Calculated properties

## Fe1 Sb1 Zr1 (F-43m)
PBE results
cell volume per atom: 19.5 Å^3/atom

## Mn2 O6 Sb1 V1 (R3)
r2SCAN results
enthalpy of formation: -2.01 eV per atom

## Ca2 N2 Zn1 (I4/mmm)
r2SCANh results
net magnetization: 0.00 μB per atom

## Eu1 Hf2 O6 Rb1 (P-31m)
r2SCAN results
density: 5.82 g/cm^3
E_hull (compound itself excluded from the hull): 152 meV atom⁻¹
E_coh: 6.46 eV per atom

## B2 Na1 Rh2 (Fddd), NSP calculation
r2SCAN results
calculated E_g: 0.00 eV

## SrPd (Cmcm)
r2SCAN results
net magnetization: 0.00 μB per atom

## In1 Na1 Sb4 Sn2 (I-42m)
r2SCAN results
calculated E_g: 0.00 eV

## B3 Nb1 S2 Ta2 (P3m1), NSP calculation
r2SCAN+rVV10 results
calculated E_g: 0.00 eV

## Cl7 Mn1 W1 (P1)
r2SCAN+rVV10 results
calculated E_g: 0.42 eV

## Ba1 Ca1 O4 Th1 (Pmc2_1)
r2SCAN results
density: 6.50 g/cm^3
E_hull (compound itself excluded from the hull): 97 meV atom⁻¹
E_coh: 6.48 eV per atom

## Sc2 Tl1 (P6_3/mmc)
PBE results
density: 6.96 g/cm^3
E_coh: 3.69 eV per atom
electronic density of states at the Fermi level N(E_F): 1.18 per eV per atom

## La4Mn3O12 (P-1)
r2SCAN results
cell volume per atom: 11.9 Å^3/atom

## Li2 Os1 Si3 (P6_3/mmc)
r2SCAN results
cell volume per atom: 14.2 Å^3/atom

## ordered Cd0.5Zn0.5BeTe2 (I-42m)
r2SCAN+rVV10 results
enthalpy of formation: -0.45 eV per atom

## Er2 O6 Sr3 (R-3c)
HSE06 results
cell volume per atom: 15.7 Å^3/atom

## S4 Th2 Y1 (P4/mmm)
r2SCAN results
net magnetization: 0.00 μB per atom

## Ni3Zn (I4/mmm)
r2SCAN results
cell volume per atom: 11.0 Å^3/atom

## B1 O4 Sc1 Sr1 (Pnma)
r2SCAN, harmonic results
lowest Γ-point optical phonon frequency (r2SCAN, negative if imaginary): 59 cm^-1
highest Γ-point phonon frequency without LO-TO splitting (r2SCAN): 1376 cm^-1
min. cell-doubling phonon freq. (r2SCAN, imaginary as negative): 36 cm^-1
phonon ω_min (r2SCAN, negative if imaginary, else 0): 0 cm^-1
ω_max (r2SCAN): 1376 cm^-1
average phonon frequency (r2SCAN): 450 cm^-1

## Li2ZrCl6 (LZC) (R-3)
r2SCAN+rVV10 results
density: 2.63 g/cm^3
E_hull (compound itself excluded from the hull): -23 meV atom⁻¹
E_coh: 4.07 eV per atom
experiment: Li2ZrCl6 (phase not stated): density = 2.5 g/cm³ (298 K)

## Cu2 H1 Ti1 (P4/nmm)
r2SCAN results
cell volume per atom: 10.5 Å^3/atom

## Cu3 Li3 O8 V2 (Pm)
r2SCAN results
high-frequency dielectric constant ε_∞ (r2SCAN): 6.23

## Cr1 H1 O4 Si1 (Pm), double counting: following, kelvin: 600
PBEsol+DMFT at 600 K results
magnetic-ion share of the DMFT DOS at the gap edge where that share is smaller (0 if gapless or if a wide band sets the gap): 80 %

## CaOs2B2 (Fddd)
r2SCAN results
G: 48 GPa
E-modulus: 131 GPa

## Be1 Ni2 Ta1 (Fm-3m)
r2SCAN results
density: 10.73 g/cm^3
E_hull (compound itself excluded from the hull): 150 meV atom⁻¹
E_coh: 5.49 eV per atom
electronic density of states at the Fermi level N(E_F): 0.82 per eV per atom

## ZnSi4P4Br2 (Pm)
r2SCAN+rVV10 results
net magnetization: 0.00 μB per atom

## α-Sr2CrO4
r2SCAN linear response results
magnon velocity v_m calculated by the linear-response method: 22.5 km/s

## F13 Rb1 Sb4 (P1)
r2SCAN+D3 results
cell volume per atom: 17.4 Å^3/atom
experiment: F13 Rb1 Sb4 (I4/m): volume = 16.92 Å³/atom (diffraction)

## Fe2 Ni5 Si1 (P4/mmm)
r2SCAN results
largest site-resolved magnetic moment: 3.05 μB
magnetization: 1.07 T
magnitude of the spin polarisation P at the Fermi energy: 50 %
E(lowest non-FM order) − E(FM): 8 meV per magnetic atom

## Mn2Fe2NiIr3 (P4mm)
r2SCAN results
largest site-resolved magnetic moment: 3.77 μB
magnetization: 0.03 T
magnitude of the spin polarisation P at the Fermi energy: 28 %
E(lowest non-FM order) − E(FM): -29 meV per magnetic atom

## GeAs (R3m)
TASK results
calculated energy difference ΔE_g between the smallest direct and fundamental band gaps in TASK: 0.71 eV

## Mg2 N3 P1 (Cc)
DD-RSH-CAM results
calculated DD-RSH-CAM minimum direct gap minus fundamental gap: 0.06 eV

## Ag1 Ca1 Sr1 (Cmcm)
r2SCAN results
calculated E_g: 0.00 eV